First-principles data

compound  space group  system  method  remark  result  measured
Au2Cu  Pnma  (010) surface plane, 8.0 Å slab  WC  doubtful: it includes the strain energy of another functional's geometry  surface formation energy 1.58 J m-2  -
ordered In0.75Ga0.25P  I-42m  (100) surface plane, 14.4 Å slab  LDA  -  ionisation energy 5.44 eV  -
wurtzite CdTe  -  -  HSE  -  computed widest gap in the density of states around EF 1.616 eV; computed highest occupied to lowest unoccupied eigenvalue gap 1.616 eV  CdTe (P63mc): band gap 1.47 eV (film, UV-Vis absorption)
Pt4CuSn  C2/m  -  MACE-MPA-0 (machine-learned potential)  -  formation energy -0.23 eV per atom  -
NbNi2Si2  I4/mmm  Cu substitutional on Ni (Cu_Ni), 1-in-10 replacement  MACE-MPA-0 (machine-learned potential)  -  substitution energy 0.92 eV  -
Ge2HfTiO6  R3m  (11-20) surface plane, 11.2 Å slab  TM  -  electron affinity (EA) 2.72 eV  -
chalcopyrite CuGaSe2  -  Cd substitutional on Cu (Cd_Cu), 25% Cd-doped  HSE  -  computed widest gap in the density of states around EF 0.946 eV; computed highest occupied to lowest unoccupied eigenvalue gap 0.000 eV  undoped CuGaSe2 (chalcopyrite, I-42d): band gap 1.68 eV (300 K)
CsRbCa2Bi2  P4mm  -  LDA  -  isotropic shear modulus μ (Hill approximation) 9.33 GPa; VRH-averaged elastic modulus E 24.15 GPa; c11 38.37 GPa; c12 6.35 GPa; c13 13.97 GPa; c33 30.88 GPa  -